{"compound": "Zr4TaNbN6", "space_group": "Pm", "method": "r2SCAN meta-GGA", "mean atomic volume [Å^3/atom]": 12}
{"compound": "GdBiO₃", "space_group": "R3̄, #148", "method": "r2SCAN meta-GGA", "shear modulus μ [GPa]": 36, "Young's modulus of elasticity [GPa]": 94}
{"compound": "BaNi₂Cl₆", "space_group": "P2₁/m, #11", "method": "r2SCAN+U", "E_f [eV atom⁻¹]": -1.6}
{"compound": "H₄Si₅C₂O₈", "space_group": "I4̄, #82", "method": "r2SCAN+rVV10", "mean atomic volume [Å^3/atom]": 16}
{"compound": "PrFeO₃", "space_group": "Pnma, #62", "method": "a study of an altermagnet's splitting in HSE06 (with r2SCAN+U's k-mesh correction)", "remark": "from a coarse k-mesh", "average altermagnetic splitting ⟨ΔE⟩ from HSE06 [eV]": 0.011}
{"compound": "Sr₃Lu₂Fe₂Nb₂As₂N₆S", "space_group": "I4mm, #107", "system": "(001) facet", "method": "r2SCAN meta-GGA", "specific surface energy [J m⁻²]": 0.5}
{"compound": "Co₂NbSn", "space_group": "I4/mmm, #139", "method": "GGA-PBEsol", "remark": "the magnetic order is undecided", "magnetization M [Bohr magnetons per atom]": 0.0, "measured": "Co2NbSn (Fm-3m): saturation moment per atom = 0.172 μB"}
{"compound": "aluminum orthoborate", "space_group": "C2/c, #15", "method": "r2SCAN meta-GGA", "compression modulus [GPa]": 266, "measured": "AlBO3 (R-3c): bulk modulus = 207.2 GPa (synchrotron powder XRD in a diamond anvil cell at room temperature)"}
{"compound": "Mn2MoF7", "space_group": "C2", "method": "r2SCAN meta-GGA", "calculated VBM–CBM gap [eV]": 2.8}
{"compound": "Sr₂Ru₂O₇", "space_group": "Fd3̄m, #227", "method": "r2SCAN meta-GGA", "E_f [eV atom⁻¹]": -1.9}
{"compound": "PtGaAl", "space_group": "R-3m", "method": "r2SCAN meta-GGA", "E_f [eV atom⁻¹]": -0.8}
{"compound": "BiMoO₄", "space_group": "P1̄, #2", "method": "r2SCAN+rVV10", "magnetization M [Bohr magnetons per atom]": 0.0}
{"compound": "Sr2YMnO5", "space_group": "Pnma", "method": "r2SCAN+U", "mean atomic volume [Å^3/atom]": 14}
{"compound": "BaYNiO₄", "space_group": "Pnma, #62", "method": "HSE06 hybrid DFT", "calculated minimum direct band gap [eV]": 2.34, "mass density [g/cm^3]": 6.30}
{"compound": "Mn₃SiO₈", "space_group": "C2/m, #12", "method": "r2SCAN+U", "mass density [g/cm^3]": 5.00, "formation energy with respect to competing phases [meV atom⁻¹]": 43}
{"compound": "CuCo₂Se₃", "space_group": "C2/m, #12", "method": "r2SCAN+rVV10", "mass density [g/cm^3]": 7.23, "formation energy with respect to competing phases [meV atom⁻¹]": 79, "cohesive energy Ec [eV atom⁻¹]": 3.95, "density of states at the Fermi level [per eV per atom]": 0.33}
{"compound": "C11b FeAl₂", "method": "r2SCAN meta-GGA", "maximum on-site magnetic moment [μB]": 0.91, "magnetization [T]": 0.00, "abs((N_↑ − N_↓)/(N_↑ + N_↓)) at EF [%]": 0.00, "energy of the lowest non-ferromagnetic order relative to the ferromagnetic state [meV per magnetic atom]": -18}
{"compound": "antimony tetroxide", "space_group": "R3m, #160", "system": "(0001) facet", "method": "r2SCAN meta-GGA", "remark": "may be polar", "specific surface energy [J m⁻²]": 0.5}
{"compound": "Sr₈Co₃Ga₄CrAs₄O₁₂", "space_group": "P4̄2m, #111", "method": "r2SCAN meta-GGA", "shear modulus μ [GPa]": 58, "Young's modulus of elasticity [GPa]": 145}
{"compound": "CoAuO2", "space_group": "R-3m", "method": "r2SCAN meta-GGA", "mean atomic volume [Å^3/atom]": 11}
{"compound": "Cd₂AsSe₄F", "space_group": "Pbcn, #60", "method": "r2SCAN+rVV10", "mean atomic volume [Å^3/atom]": 23}
{"compound": "TeSO", "space_group": "P6̄2m, #189", "method": "r2SCAN+rVV10", "mean atomic volume [Å^3/atom]": 24}
{"compound": "Cr₂WO₇", "space_group": "Cm, #8", "method": "r2SCAN meta-GGA", "mass density [g/cm^3]": 5.60, "formation energy with respect to competing phases [meV atom⁻¹]": 287, "cohesive energy Ec [eV atom⁻¹]": 5.43, "density of states at the Fermi level [per eV per atom]": 0.34}
{"compound": "LiMoO₂", "space_group": "R3̄m, #166", "method": "r2SCAN+U", "compression modulus [GPa]": 101}